crystal	space group	case	method	remark	result	measured
Sr-Pt-Mg compound Sr2Pt5Mg5	Amm2	-	PET-OMAD-S (machine-learned potential)	without LO-TO splitting	maximum zone-center phonon frequency (no LO-TO splitting) 382 1/cm	-
In3GaSe2S2	P3m1	pressure: 1.5 GPa	HSE06@PBE	-	computed lowest direct band-gap energy E_dir 1.282 eV	-
ordered Ga0.625Al0.375N	Cm	-0.75% [001] uniaxial strain	DFT (PBEsol)	-	volume per atom 11 A^3/atom	-
Na3F2Cl	C2/m	-	PET-MAD-S 1.6 (machine-learned potential)	-	volume per atom 15 A^3/atom	-
In2Ga2AlSb5 (indium gallium aluminum antimonide)	R3m	+1.5% biaxial (0001) strain at constant perpendicular cell length	HSE03	-	computed bandgap 0.0 eV	-
Ru2CoNiSi8 (ruthenium cobalt nickel silicide)	P4mm	pressure: 6 GPa	DFT (PBEsol)	-	N(E) within ~0.4 eV of EF 0.390 states/eV per atom	-
RbCaCr4As4 (rubidium calcium chromium arsenide)	P4/mmm	-	DFT (PBE)	-	maximum site-projected spin moment 2.420 μB	-
FePdSb6 (iron palladium antimonide)	C2/m	-	DFT (PBE)	-	maximum site-projected spin moment 0.000 μB	-
CsAsF6 (cesium hexafluoroarsenate)	R-3	-	r2SCAN meta-GGA	-	CBM effective mass 0.92 m₀	-
Au2ZnO4 (gold zinc oxide)	I41/amd	-	MACE-MPA-0 (machine-learned potential)	-	softest optical mode frequency at q = 0 (negative if unstable) 50.93 1/cm	-
CuMnO2	P-1	+2.4% biaxial strain in the (100) plane	PET-OMat-S (machine-learned potential)	-	strain energy per atom 11.07 meV per atom; ⟨σ∥⟩ (tension positive) 5.861 GPa	-
TiRuO3 (titanium ruthenium oxide)	R3c	-	PBE+U	-	volume per atom 11 A^3/atom	-
WPI	P-6m2	-	r2SCAN meta-GGA	-	density of states at the Fermi level 0.604 states/eV per atom	-
tetragonal SrZrO3	I4/mcm	-1% uniaxial strain along [110]	DFT (PBE)	-	CBM effective mass 0.70 m₀	-
Na2PtO3 (sodium platinum oxide)	Fddd	-	DFT (PBE)	-	volume per atom 12 A^3/atom	volume = 11.17 Å³/atom (diffraction)
ZnGa6SiN8	P-42m	+3.6% [110]/[001] shear strain	DFT (PBEsol)	-	computed bandgap 1.6 eV	-